DFT results

Q: What does hybrid DFT (HSE06) give for monoclinic AlBMn in C2/m (under biaxial strain of +2.4% in the (001) plane)?
A: The computed band gap is 0.70 eV.

Q: What does DD-RSH-CAM give for Mg2CuScS4 in Pmm2?
A: The computed band gap is 2.42 eV.

Q: What does DFT (r2SCAN) give for orthorhombic Cu₂RuTa in Pmmn?
A: The computed band gap is 0.00 eV.

Task: estimate the DFT-LDA result for trigonal Mo₂Se₈TaV in P3m1 (-0.75% strain applied along the [112̄0] axis).
Answer: computed band gap 0.00 eV

Task: estimate the DFT (PBEsol) result for hexagonal Br₃CsMn in P6₃/mmc (+2% biaxial strain in (0001), no Poisson relaxation) (remark: not the ground state).
Answer: computed band gap 0.92 eV

Task: estimate the M06-HF result for rhombohedral C₃N₆Sc₂ in R3̄c (under an applied pressure of 5 GPa).
Answer: computed band gap 10.49 eV

Q: What does HSE06+D3(BJ) give for orthorhombic AsBGaN in Cmm2?
A: The computed band gap is 1.01 eV.

Task: estimate the hybrid DFT (HSE06) result for orthorhombic Hf₃OP in Cmcm (in the Hf₃PN lattice).
Answer: computed band gap 0.00 eV

Task: estimate the GW (G0W0 from r2SCAN) result for tetragonal O₆Pb₂TiZr in P4/mmm.
Answer: computed band gap 2.82 eV

Q: What does HSE06+D3(BJ) give for As2S2Se in R-3m (on the lattice of Sc2S2Se)?
A: The computed band gap is 0.94 eV.
Experiment gives unstrained As2S2Se (amorphous) an optical gap of 2.1 eV.

Task: estimate the r2SCAN+D3(BJ)-ATM result for tetragonal AsCaCuF in P4/nmm.
Answer: computed band gap 0.00 eV

Q: What does GW (G0W0 from r2SCAN) give for In3AsS3 in Cm?
A: The computed band gap is 1.37 eV.

Q: What does DFT (PBEsol) give for trigonal O₆Pd₂Ti in P3̄1m?
A: The computed band gap is 0.72 eV.

Q: What does HSE12s give for tetragonal GeMn₂W in P4/mmm (under biaxial strain of +2.25% in the (001) plane)?
A: The computed band gap is 0.00 eV.

Task: estimate the PBEsol+SOC result for tetragonal FLaO.
Answer: computed band gap 4.65 eV

Q: What does optB86b-vdW give for CoNi in Pm-3m?
A: The computed band gap is 0.00 eV.

Q: What does GAM give for trigonal BiCu₂LaO₄ in P3̄m1 (in the LaYCu₂O₄ lattice)?
A: The computed band gap is 1.24 eV.

Task: estimate the optB88-vdW result for rhombohedral GaInO₄Zn in R3m.
Answer: computed band gap 1.06 eV
In the lab, GaInO4Zn (R-3m) shows a band gap of 3.27 eV (powder, optical gap).

Q: What does HSE03 give for tetragonal GaLiSe₄Sn in I4̄?
A: The computed band gap is 2.27 eV.

Q: What does optB88-vdW give for orthorhombic Ag₄Au₃Sr₂ in Fmmm (+1.5% axial strain along [001] at fixed cross-section)?
A: The computed band gap is 0.00 eV.

Q: What does DFT (PBEsol) give for tetragonal ordered Hf₀.₇₅Ti₀.₂₅Fe in P4/mmm?
A: The computed band gap is 0.00 eV.

Task: estimate the evGW0@PBEsol result for BaCaGeS4 in P21/m (-3% uniaxial strain along [100]).
Answer: computed band gap 4.15 eV

Task: estimate the DD-RSH-CAM result for SrCu2O2 in I41/amd (+1.5% biaxial strain in the (110) plane).
Answer: computed band gap 3.93 eV
When SrCu2O2 (I41/amd) is measured, the band gap is 3.2 eV (p-type).

Task: estimate the MN15-L result for cubic Cs₂F₆GaK in Fm3̄m.
Answer: computed band gap 7.23 eV

Q: What does hybrid DFT (HSE06) give for Y3As2Bi in P-3m1 (P3m1 order with 17% unlike pairs)?
A: The computed band gap is 0.00 eV.

Task: estimate the HSE12s result for orthorhombic In₅Zn in Pmma (in the Mg₅Zn lattice).
Answer: computed band gap 0.00 eV

Task: estimate the PBEsol+DMFT result for tetragonal FeIr₄SnZn₂ in P4/mmm.
Answer: computed band gap 0.00 eV

Task: estimate the AM05 result for rhombohedral MgPb₃Se₄ in R3̄m (+0.75% strain applied along the [11̄00] axis).
Answer: computed band gap 0.41 eV

Q: What does DFT-LDA give for tetragonal CaN₂Zr in P4/nmm?
A: The computed band gap is 1.43 eV.

Q: What does PBEsol+D3 give for triclinic C₁₀H₇Sb₃ in P1̄ (under an applied pressure of 1.5 GPa)?
A: The computed band gap is 0.37 eV.

Q: What does DFT (PBEsol) give for hexagonal BaKMo₆S₆ in P6̄?
A: The computed band gap is 0.00 eV.

Q: What does hybrid DFT (HSE06) give for HfPdMn in I4mm?
A: The computed band gap is 0.00 eV.